First-principles data

Crystal & Space group & Functional & Remark & Formation enthalpy [eV per atom] & expt. \\
\hline
Mn2SSe2 & R-3m & rev-vdW-DF2 & - & -0.5 & - \\
wurtzite-derived BeSiN2 & - & PBEsol+D3(BJ) & doubtful: it includes the strain energy of another functional's geometry & -1.4 & - \\
Fe2TlS2 & I4/mmm & HSE06 hybrid DFT & doubtful: it includes the strain energy of another functional's geometry & 0.2 & - \\
CaGa2 & R-3m & r2SCAN meta-GGA & - & -0.2 & CaGa2 (P63/mmc): formation enthalpy -116 kJ/mol (give or take 0.05, at 298 K, by liquid-gallium solution calorimetry) \\